Task: estimate the r2SCAN+rVV10 result for In3AsSe3 [Cm].
Answer: cell volume per atom 29 Å^3/atom

Task: estimate the r2SCAN+U result for Li2Cr3SbO8 [P6_3mc].
Answer: cell volume per atom 10 Å^3/atom

Q: What does r2SCAN with spin-orbit coupling, by independent particles and with the shift to HSE06's gap, at 589 nm give for zavaritskite (bismuth oxyfluoride) (gap: HSE06, wavelength: 589, thickness: 500)?
A: The refractive index n at 589 nm with SOC (below the direct band gap) is 2.24 and the SOC-included birefringence at 589 nm (if the photon energy is less than the direct gap) is 0.135.

Q: What does an optimally tuned hybrid give for pseudobrookite-type aluminum titanate?
A: The calculated E_g is 5.8 eV.

Task: estimate the r²SCAN result for V6RhSi [Pm-3].
Answer: formation energy per atom -0.4 eV/atom

Q: What does an optimally tuned hybrid with spin-orbit coupling give for olivine-type Ca2GeS4?
A: The calculated E_g is 4.6 eV.

Q: What does r²SCAN give for chalcopyrite copper gallium diselenide [I-42d] (temperature: 300)?
A: The lattice thermal conductivity along the most conductive direction at room temperature (BTE, r2SCAN) is 8.70 W m⁻¹ K⁻¹, the directionally averaged lattice thermal conductivity κ_l at room temperature for a monoisotopic composition (Peierls–Boltzmann equation, r2SCAN) is 8.32 W m⁻¹ K⁻¹, the four-phonon scattering fraction for heat-carrying modes at room temperature from the Boltzmann transport equation with r2SCAN is 15.8 %, the phonon MFP at 50% of cumulative κ_L at room temperature from the Boltzmann transport equation with r2SCAN is 287.4 nm, the aa component of the lattice thermal conductivity tensor at room temperature (BTE with r2SCAN force constants) is 8.02 W m⁻¹ K⁻¹ and the b-axis κ_l at room temperature obtained by solving the BTE with the r²SCAN functional is 8.02 W m⁻¹ K⁻¹.

Task: estimate the HSE result for cubic lead scandium tantalate.
Answer: calculated minimum vertical gap between the valence and conduction bands 3.65 eV, crystallographic density D_x 9.13 g/cc and decomposition energy ΔE_d (compound minus competing phases) 51 meV atom⁻¹

Q: What does r²SCAN give for the YAl3O6 (110) surface [C2/c]?
A: The surface formation energy is 1.1 J/m^2.

Q: What does r2SCAN+rVV10 give for the Ga2TeS (10-13) surface [P3m1] (remark: perhaps lowered by a distortion)?
A: The surface formation energy is 0.3 J/m^2.

Q: What does r²SCAN give for Sr4Hf3TiO12 [P-1]?
A: The cell volume per atom is 13 Å^3/atom.

Q: What does r²SCAN give for Tb2Al3Ge4 [Cmce] (remark: 4f moments left out)?
A: The total magnetic moment per atom is 0.0 μ_B/atom.

Q: What does the Boltzmann equation for a metal (r2SCAN, scaled by Ziman's formula, with PBEsol's spin-orbit correction) give for Sn5Te6 [R-3m]?
A: The ρ_ph(77 K) from Ziman's formula (r2SCAN, with any SOC correction) is 25.37 uOhm cm.

Task: estimate the r²SCAN result for LiZrIn6 [P4/mmm].
Answer: crystallographic density D_x 7.31 g/cc, decomposition energy ΔE_d (compound minus competing phases) 30 meV atom⁻¹, cohesion energy 2.96 eV/atom and DOS at E_F 0.37 per eV per atom

Q: What does r²SCAN give for NiRhTeO6 [P42nm]?
A: The total magnetic moment per atom is 0.3 μ_B/atom.

Experimentally, GdScO3 (Pnma) has a refractive index of 2.17 (film, ellipsometry at 400 nm).
Task: estimate the HSE06, of the electrons alone, at long wavelengths result for GdScO3 [Pnma].
Answer: index of refraction (n) 2.050 and birefringence δ 0.050

Q: What does r²SCAN give for the Y4ZnSe3 (001) surface [I4/mmm]?
A: The surface formation energy is 0.7 J/m^2.

Task: estimate the r2SCAN+rVV10 result for Mg2CdO3 [Immm].
Answer: total magnetic moment per atom 0.0 μ_B/atom

Q: What does perturbation theory (r2SCAN) give for rocksalt cadmium sulfide (temperature: 600, bands: hse06, carriers: holes, doping: 21)?
A: The ε_∞ (AMSET input) is 7.8.

Q: What does an index that was given by hand give for Ca12MgAg5 [Immm] (gap: HSE06) (remark: with an index that was given by hand)?
A: The two-pitch best-focus delta of the mask is 19.1 nm, the layer thickness d (OD = 3, λ = 193 nm) is 121 nm, the image contrast of the mask's dense lines is 96.5 %, the thin-film refractive index (n) at λ = 193 nm is 0.78 and the extinction coefficient κ of the film at a wavelength of 193 nm is 0.93.

Q: What does r2SCAN+rVV10 give for LuGaBr [P-3m1]?
A: The phonon MFP at 50% of cumulative κ_L at room temperature from the Boltzmann transport equation with r2SCAN is 52.9 nm and the four-phonon scattering fraction for heat-carrying modes at room temperature from the Boltzmann transport equation with r2SCAN is 6.2 %.

Task: estimate the r2SCAN+rVV10 result for the Sc2GaP (010) surface [Cmcm].
Answer: electron work function 4.0 eV

Experimentally, SbSeI (Pnma) has a volume of 31.15 Å³/atom (diffraction).
Q: What does rev-vdW-DF2 give for antimony selenoiodide (SbSeI) [Pnma]?
A: The cell volume per atom is 32 Å^3/atom.

Q: What does r²SCAN give for DyZrSn [I4/mmm]?
A: The incompressibility is 78 GPa.